Computed values

Cd2Zn4S3Se3 [P3m1], (10-10)-plane biaxial strain: +0.5% by PET-OMAD-S (machine-learned potential) -> volume 22.6 Å³ per atom
ZrTaMo2 [Fm-3m] by HSE06 hybrid DFT -> volume 17.3 Å³ per atom
rutile GeO2 [P42/mnm], -1% uniaxial strain along [110] by r2SCAN+D3(BJ) -> volume 9.2 Å³ per atom; vs experiment: unstrained GeO2 (P42/mnm): volume = 9.23 Å³/atom (diffraction)
CsIn2ClBr2 [I4/mmm] by GGA-PBEsol -> volume 36.5 Å³ per atom
SnGe2SiO8 [Immm] by PET-OMAD-S (machine-learned potential) -> volume 9.7 Å³ per atom
V [Im-3m], +0.75% uniaxial strain along [111] by AM05 -> volume 13.0 Å³ per atom; vs experiment: unstrained V (Im-3m): volume = 13.89 Å³/atom (diffraction)
LuCoIn5 [P4/mmm] by MACE-MPA-0 (machine-learned potential) -> volume 22.3 Å³ per atom
TaAu [Pm-3m], 1/1 superlattice by EAM (force field) -> volume 18.4 Å³ per atom
CdZn3S3Se [P3m1] by PET-OMAD-S (machine-learned potential) -> volume 21.3 Å³ per atom
Hf2ZrTaN4 [P3m1] by GGA-PBEsol -> volume 11.2 Å³ per atom
Sr2AlVO6 [Fm-3m] by MS2 -> volume 11.0 Å³ per atom
YHBrI [P63mc], -2% uniaxial strain along [0001] by HSE06+D3 -> volume 24.4 Å³ per atom
MgB2C2 [Pnnm], 20 GPa by r2SCAN meta-GGA -> volume 8.1 Å³ per atom
Ti2WAl3 [P2/m] by GGA-PBEsol -> volume 15.4 Å³ per atom
MoNi2Ga [P4/mmm] by r2SCAN meta-GGA -> volume 12.4 Å³ per atom
Al3N2As [P3m1] by GGA-PBEsol -> volume 13.6 Å³ per atom